| Formula | Symmetry | System | Method | Remark | Result | lab value |
|---|---|---|---|---|---|---|
| ordered In0.4Ga0.2Al0.4As | Cm | (010) surface, 4.1 Å thick | PW91 | - | calculated band gap 1.77 eV | - |
| In3As2Sb | Pm | Cd dopant on an In site (Cd_In) (site 3 of 6), 1 out of 12 | MACE-MPA-0 (machine-learned potential) | - | energy of substitution 0.04 eV | - |
| Ca3BN3 | P4/mmm | - | PBEsol | - | volume 14.3 Å³ per atom | volume 14.78 Å³/atom (diffraction) |
| SiC | Pm | - | GFN1-xTB (tight binding) | - | density of states within about 0.4 eV of the Fermi energy 0.144 states/eV per atom | - |
| cubic gallium(III) nitride | - | (110) surface, 8.0 Å thick | PBE | - | E_vac − E_CBM 4.19 eV | GaN (P63mc): electron affinity 4.1 eV (n-type) |
| 3R-molybdenum(IV) selenide | - | - | HSE06@PBE | - | calculated smallest direct gap 2.030 eV | MoSe2 (P63/mmc): smallest direct gap 1.47 eV (single crystal, optical absorption) |
| TlAlPAs | R3m | Cd dopant on a Tl site (Cd_Tl) (next to 1 As and 3 P), 1 out of 8 | optB88-vdW | doubtful | M_tot per cell 0.001 μB; largest on-site spin moment 0.000 μB | - |
| NbWMo | - | (010) thin film, ~9 Å thick, indexed on the ordered crystal's axes, outermost Mo replaced by Si | PBE | - | density of states within about 0.2 eV of the Fermi energy 0.793 states/eV per atom | - |